{"compound": "CdS4Y2 thiospinel", "system": "-3% biaxial strain parallel to (001)", "method": "r²SCAN", "conduction-band effective mass [m₀]": 0.27}
{"compound": "cubic potassium niobium oxide", "system": "+2% biaxial strain parallel to (001)", "method": "PBE", "volumetric mass density [g/cc]": 4.436, "mean nearest-neighbour (NN) spacing [Å]": 2.193, "shortest O–X distance (X in the first shell) [Å]": 1.998, "maximum first-shell O–neighbour separation r_max [Å]": 2.053, "perpendicular strain ε⊥ along the (001) normal [%]": -0.734, "measured": "unstrained KNbO3 (cubic perovskite, Pm-3m): density = 4.634 g/cm³ (calculated from crystal structure)"}
{"compound": "ordered W0.5Mo0.5S2", "system": "free-standing 2D crystal", "method": "r²SCAN", "ionization potential [eV]": 6.00}
{"compound": "Ti4NbN5", "space_group": "R-3m", "system": "-1.5% uniaxial strain along [0001]", "method": "SevenNet-0 (machine-learned potential)", "total energy per atom referenced to zero strain [meV atom⁻¹]": 1.326, "σ (uniaxial, tension positive) [GPa]": -2.866}
{"compound": "cubic Al4NP3", "space_group": "P-43m", "method": "LDA", "orientationally averaged effective hole mass (harmonic average) [m₀]": 0.391, "polycrystalline shear modulus in the Voigt-Reuss-Hill approximation [GPa]": 59.22, "modulus of elasticity (Hill average) [GPa]": 149.7, "elastic stiffness constant C11 [GPa]": 160.0, "elastic stiffness constant C12 [GPa]": 78.48}
{"compound": "triclinic Co3Ge5K2O14", "space_group": "P-1", "method": "PBE+U", "lattice parameter along the a axis [Å]": 6.151, "lattice parameter b [Å]": 7.169, "lattice constant c [Å]": 7.945}
{"compound": "Mg2TiGeO6", "space_group": "R3", "system": "at 15 GPa", "method": "PBE", "conduction-band effective mass [m₀]": 1.53}
{"compound": "trigonal InLaTe3", "space_group": "P3m1", "method": "r2SCAN+D3(BJ)", "polycrystalline shear modulus in the Voigt-Reuss-Hill approximation [GPa]": 12.07, "modulus of elasticity (Hill average) [GPa]": 31.54, "elastic stiffness constant C11 [GPa]": 50.75, "elastic stiffness constant C12 [GPa]": 21.81, "elastic stiffness constant C13 [GPa]": 18.21}
{"compound": "trigonal ordered Sn0.25Si1.25Ge0.5C", "space_group": "P3m1", "system": "[1-100] axis strained uniaxially by -0.5%", "method": "PBE", "DOS within ~0.4 eV of EF [states/eV per atom]": 0.168}
{"compound": "HfO2", "space_group": "Pbca", "method": "PBE", "volumetric mass density [g/cc]": 9.984, "mean nearest-neighbour (NN) spacing [Å]": 2.103, "lattice parameter along the a axis [Å]": 5.173, "lattice parameter b [Å]": 5.317, "lattice constant c [Å]": 10.18, "minimum distance from Hf to any other atom [Å]": 2.060, "measured": "a = 5.06, b = 10.017, c = 5.228 Å (diffraction, on the paper's own axes); HfO2 (phase not stated): density = 10.01 g/cm³"}
{"compound": "monoclinic ordered Sc0.5Al0.5BN2", "space_group": "Pm", "system": "[001] axis strained uniaxially by -1%", "method": "mBJ", "calculated band gap [eV]": 2.96}
{"compound": "rock-salt scandium monoarsenide", "system": "+2% biaxial strain parallel to (001)", "method": "LDA", "atomic volume [Å³ per atom]": 19.9, "measured": "unstrained ScAs (Fm-3m): volume = 20.39 Å³/atom (diffraction)"}
{"compound": "tetragonal ordered ZnS0.6Te0.4", "space_group": "I4/mmm", "method": "RPBE", "remark": "doubtful: it includes the strain energy of another functional's geometry", "formation energy per atom [eV per atom]": -0.23}
{"compound": "CsCl-type AlRu", "method": "PET-OMat-S (machine-learned potential)", "bulk modulus K [GPa]": 195, "measured": "bulk modulus = 208 GPa (polycrystal, experimental column of Table 8)"}
{"compound": "orthorhombic In2N4ScY", "space_group": "Fmmm", "system": "[010] axis strained uniaxially by +3%", "method": "PBE", "lattice parameter along the a axis [Å]": 6.614, "lattice parameter b [Å]": 9.829, "lattice constant c [Å]": 13.12, "volumetric mass density [g/cc]": 6.536, "mean nearest-neighbour (NN) spacing [Å]": 2.322, "shortest N–X distance (X in the first shell) [Å]": 2.307}
{"compound": "hexagonal NbReS2Se2", "space_group": "P-6m2", "system": "[1-100] axis strained uniaxially by +2%", "method": "r2SCAN+D3(BJ)", "DOS within ~0.2 eV of EF [states/eV per atom]": 0.659, "total energy per atom referenced to zero strain [meV atom⁻¹]": 2.288, "σ (uniaxial, tension positive) [GPa]": 2.027}
{"compound": "monoclinic Al2BN4Y", "space_group": "Pm", "method": "PBE", "atomic volume [Å³ per atom]": 12.3}
{"compound": "rock-salt yttrium monoselenide", "system": "under 3 GPa pressure", "method": "r²SCAN", "DOS within ~0.2 eV of EF [states/eV per atom]": 0.474, "average vF [10⁵ m/s]": 8.876}
{"compound": "trigonal ordered Mg0.375Zn0.625O", "space_group": "P3m1", "system": "P3m1 atomic arrangement with 12% mixed pairs", "method": "PBEsol+D3(BJ)", "remark": "doubtful: it includes the strain energy of another functional's geometry", "formation energy per atom [eV per atom]": -1.92}
{"compound": "AuGaAl", "space_group": "F-43m", "method": "PBE", "min. optical phonon freq. at Γ (imag. as negative) [cm^-1]": 156.9}
{"compound": "B2 AuMg", "space_group": "Pm-3m", "method": "PBE", "remark": "without LO-TO splitting", "highest phonon wavenumber at q = 0 (without LO–TO splitting) [cm^-1]": 189}
{"compound": "tetragonal HfMoN3Ti", "space_group": "I4mm", "method": "PBE", "calculated band gap [eV]": 0.00}
{"compound": "hexagonal CuMoNi2", "space_group": "P-6m2", "method": "r²SCAN", "remark": "doubtful: it includes the strain energy of another functional's geometry", "formation energy per atom [eV per atom]": 0.16}
{"compound": "hexagonal CoRh", "space_group": "P-6m2", "method": "MS2", "remark": "doubtful: it includes the strain energy of another functional's geometry", "formation energy per atom [eV per atom]": 0.06}
{"compound": "monoclinic ordered Sn0.5Ge0.5S0.25Se0.75", "space_group": "Pm", "system": "[001], [100] shear strain component = +1.5%", "method": "rVV10", "calculated minimum direct energy gap [eV]": 0.875}
{"compound": "tetragonal InN2Y", "space_group": "P4/mmm", "system": "[110] axis strained uniaxially by +1%", "method": "PBE", "total energy per atom referenced to zero strain [meV atom⁻¹]": 0.824, "σ (uniaxial, tension positive) [GPa]": 2.097}
{"compound": "TaVS5", "space_group": "Pmm2", "system": "at 3 GPa", "method": "LDA", "magnetic moment per atom [μ_B/atom]": 0.02}
{"compound": "rhombohedral AlInO3", "space_group": "R-3c", "system": "with the lattice vectors of LaAlO3", "method": "PBE", "calculated band gap [eV]": 1.65}
{"compound": "trigonal LaTe3Y", "space_group": "P3m1", "method": "PBEsol", "Debye temperature ΘD from the average sound velocity [K]": 134.6}
{"compound": "trigonal ordered Sn0.5Si0.125Ge0.375", "space_group": "P3m1", "system": "[0001], [11-20] shear strain component = +2.4%", "method": "PET-OMat-S (machine-learned potential)", "total energy per atom referenced to zero strain [meV atom⁻¹]": 1.179, "shearing stress (τ) [GPa]": 0.557}
{"compound": "monoclinic ordered Si0.5Ge2.5N4", "space_group": "Pm", "system": "-0.75% biaxial strain parallel to (001)", "method": "PBEsol", "conduction-band effective mass [m₀]": 0.30}
{"compound": "tetragonal CoGa8Y2", "space_group": "P4/mmm", "system": "+0.8% biaxial strain parallel to (110)", "method": "LDA", "atomic volume [Å³ per atom]": 17.0}